{"formula": "calcium hexaboride (CaB6)", "sg": "Pm-3m", "expt.": "volume = 10.21 Å³/atom (diffraction)", "xc": "MS2", "cell volume per atom [Å3/atom]": 10.1}
{"formula": "UAs2", "sg": "P4/nmm", "expt.": "volume = 21.15 Å³/atom (diffraction)", "xc": "r2SCAN+rVV10", "cell volume per atom [Å3/atom]": 21.6}
{"formula": "Rb2TeI6", "sg": "Fm-3m", "xc": "vdW-DF-cx", "cell volume per atom [Å3/atom]": 42.8}
{"formula": "cubic titanium tetrabromide", "expt.": "volume = 35.67 Å³/atom (diffraction)", "xc": "LAK", "cell volume per atom [Å3/atom]": 35.1}
{"formula": "CsCl-type ScCu", "expt.": "volume = 17.26 Å³/atom (diffraction)", "xc": "AM05", "cell volume per atom [Å3/atom]": 16.6}
{"formula": "rubidium tetrachloroaurate (RbAuCl4)", "sg": "C2/c", "expt.": "volume = 29.33 Å³/atom (diffraction)", "xc": "vdW-DF3-opt2", "cell volume per atom [Å3/atom]": 28.1}
{"formula": "manganese phosphorus trisulfide (MnPS3)", "sg": "C2/m", "xc": "r2SCANh", "cell volume per atom [Å3/atom]": 21.6}
{"formula": "hexagonal diiron phosphide", "expt.": "volume = 11.46 Å³/atom (295 K, diffraction)", "xc": "rev-vdW-DF2", "cell volume per atom [Å3/atom]": 10.9}
{"formula": "NiO", "sg": "Fm-3m", "expt.": "volume = 9.11 Å³/atom (diffraction)", "xc": "optB86b-vdW", "cell volume per atom [Å3/atom]": 9.0}
{"formula": "YMO (YMnO3)", "sg": "P6_3cm", "expt.": "volume = 12.37 Å³/atom (180 K, diffraction)", "xc": "PBE0", "cell volume per atom [Å3/atom]": 12.3}
{"formula": "topaz-OH (Al2SiO4(OH)2)", "sg": "Pnma", "xc": "PBEsol, at 300 K with vibrations, on the crystal relaxed again in that", "cell volume per atom [Å3/atom]": 8.2}
{"formula": "hexagonal chromium disilicide", "expt.": "volume = 12.02 Å³/atom (diffraction)", "xc": "PBEsol", "cell volume per atom [Å3/atom]": 11.6}
{"formula": "gold monoiodide (AuI)", "sg": "P4_2/ncm", "expt.": "volume = 32.48 Å³/atom (diffraction)", "xc": "r2SCAN+rVV10", "cell volume per atom [Å3/atom]": 31.9}
{"formula": "iron(II) chromite (FeCr2O4)", "sg": "Fd-3m", "expt.": "volume = 10.50 Å³/atom (diffraction)", "xc": "AM05", "cell volume per atom [Å3/atom]": 10.1}
{"formula": "brucite magnesium dihydroxide", "expt.": "volume = 8.20 Å³/atom (diffraction)", "xc": "vdW-DF2", "cell volume per atom [Å3/atom]": 8.8}
{"formula": "AlB2-type hafnium diboride", "expt.": "volume = 9.90 Å³/atom (diffraction)", "xc": "r2SCAN-L", "cell volume per atom [Å3/atom]": 9.9}
{"formula": "NaBaP3O9", "sg": "P2_12_12_1", "expt.": "volume = 14.02 Å³/atom (diffraction)", "xc": "PBEsol", "cell volume per atom [Å3/atom]": 14.1}
{"formula": "Ba5(BO3)3F", "sg": "Pnma", "expt.": "volume = 16.12 Å³/atom (293 K, diffraction)", "xc": "vdW-DF2", "cell volume per atom [Å3/atom]": 17.3}
{"formula": "Nd3Ni13B2", "sg": "P6/mmm", "expt.": "volume = 13.14 Å³/atom (diffraction)", "xc": "optB88-vdW", "cell volume per atom [Å3/atom]": 13.3}
{"formula": "SZO (SrZrO3)", "sg": "Pnma", "expt.": "volume = 13.79 Å³/atom (diffraction)", "xc": "vdW-DF2", "cell volume per atom [Å3/atom]": 14.7}
{"formula": "beta-CdTeO3", "sg": "Pnma", "expt.": "volume = 14.95 Å³/atom (293 K, diffraction)", "xc": "PBE+D3", "cell volume per atom [Å3/atom]": 15.0}
{"formula": "yttrium tritelluride (YTe3)", "sg": "Cmcm", "xc": "PBE0", "cell volume per atom [Å3/atom]": 30.4}
{"formula": "B2 ScAl", "sg": "Pm-3m", "xc": "rev-vdW-DF2", "cell volume per atom [Å3/atom]": 19.0}
{"formula": "potassium tetrahydroborate (KBH4)", "sg": "P4_2/nmc", "expt.": "volume = 12.01 Å³/atom (diffraction)", "xc": "MACE-MPA-0 (a learned potential that was trained on PBE), at its own relaxed structure and not DFT's", "cell volume per atom [Å3/atom]": 12.3}
{"formula": "pyrite-type manganese disulfide", "expt.": "volume = 18.76 Å³/atom (diffraction)", "xc": "BLYP", "cell volume per atom [Å3/atom]": 19.5}
{"formula": "chalcopyrite AgFeSe2", "xc": "revPBE", "cell volume per atom [Å3/atom]": 25.0}
{"formula": "hcp terbium metal", "expt.": "volume = 32.13 Å³/atom (diffraction)", "xc": "revPBE+D3", "cell volume per atom [Å3/atom]": 30.9}
{"formula": "copper metaborate CuB2O4", "expt.": "volume = 8.82 Å³/atom (diffraction)", "xc": "HSE06+D3", "cell volume per atom [Å3/atom]": 8.7}
{"formula": "GdIn3", "sg": "Pm-3m", "xc": "PET-OMat (a learned potential that was trained on PBE), at its own relaxed structure and not DFT's", "cell volume per atom [Å3/atom]": 25.6}
{"formula": "B27-titanium monoboride", "expt.": "volume = 10.67 Å³/atom (diffraction)", "xc": "r²SCAN", "cell volume per atom [Å3/atom]": 10.6}
{"formula": "tetragonal thallium monosulfide", "sg": "I4/mcm", "expt.": "volume = 25.76 Å³/atom (diffraction)", "xc": "BEEF-vdW", "cell volume per atom [Å3/atom]": 28.7}
{"formula": "bixbyite dysprosia", "expt.": "volume = 15.01 Å³/atom (diffraction)", "xc": "optB88-vdW", "cell volume per atom [Å3/atom]": 15.1}